First-principles data

Calculations on cubic perovskite CaTiO3 with revTPSS yield an atomic volume of 11.7 A^3/atom. As measured, CaTiO3 (Pnma) has a volume of 11.17 Å³/atom (diffraction).
With PET-OMAD-S (machine-learned potential), we obtain for Ta5Pt3Si8 [Pm] an atomic volume of 14.9 A^3/atom.